Computed values

At the r2SCAN meta-GGA level, rhombohedral Ni₄Nb₃P₄S₄ (No. 160) shows an E_form of -0.8 eV/atom. According to r2SCAN meta-GGA, K2CaAu3As3 (P63/mmc) has a density of 6.64 g/cm^3, a decomposition energy (negative if stable) of 37 meV atom⁻¹, an E_coh of 3.16 eV/atom and a DOS at EF of 0.30 per eV per atom. According to r2SCAN meta-GGA, orthorhombic Zn₄OsRu₃Ni₂₄ (No. 65) has an atomic volume of 11 Å³/atom. According to r2SCAN meta-GGA, LuYO2 (R-3m) has an E_form of -3.2 eV/atom. According to HSE06 hybrid DFT, Na2Ba3O4 (P-3m1) has a theoretical electronic band gap of 4.1 eV. In the lab, GeS (Pnma) shows a volume of 20.48 Å³/atom (diffraction). At the r2SCAN+rVV10 level, π-germanium monosulfide (No. 198) shows an atomic volume of 21 Å³/atom. At the r2SCAN+rVV10 level, orthorhombic Ga₂₄Th₁₀RbCs₄ (No. 51) shows an atomic volume of 29 Å³/atom. At the HSE06 hybrid DFT level, orthorhombic FeLa₃O₆ (No. 36) (remark: the magnetic order is undecided) shows a maximum magnetic moment on an individual atom of 3.76 μB, a saturation magnetisation μ_0M_s of 0.37 T and a lowest energy among non-FM spin configurations, referenced to FM of 0.0 meV per magnetic atom. At the r2SCAN+rVV10 level, cubic In₂₆TcP₂₆Se (No. 216) shows a maximum magnetic moment on an individual atom of 2.68 μB and a saturation magnetisation μ_0M_s of 0.04 T. At the r2SCAN meta-GGA level, a (101̄7)-oriented surface of rhombohedral La₂OS (No. 166) shows a surface formation energy of 0.9 J/m^2. According to r2SCAN+rVV10, tetragonal ZnHgSi₂As₄ (No. 121) has an E_form of -0.1 eV/atom. At the a learned potential, on a structure that the potential relaxed and DFT didn't level, tetragonal Pt₈KSi₆ (No. 123) shows a volume after relaxation with a machine-learning interatomic potential instead of DFT of 16.99 Å³/atom, a MLFF formation energy E_form of the MLFF-optimised structure without DFT re-optimisation of -0.492 eV/atom and an energy relative to competing phases from a machine-learning potential, on a geometry optimized with the potential but not with DFT of 157 meV atom⁻¹. According to r2SCAN meta-GGA, tetragonal Pt₂Fe₄Na (No. 136) has an atomic volume of 16 Å³/atom. At the r2SCAN+rVV10 level, Rb2HgF4 (Cmce) shows an E_form of -2.4 eV/atom. According to r2SCAN meta-GGA, Mn2CrMo2O12 (Pbcn) has an E_form of -2.0 eV/atom. According to r2SCAN+U, orthorhombic VCrLiO₄ (No. 74) (remark: the magnetic order is undecided) has a net magnetic moment μ of 0.0 μ_B/atom.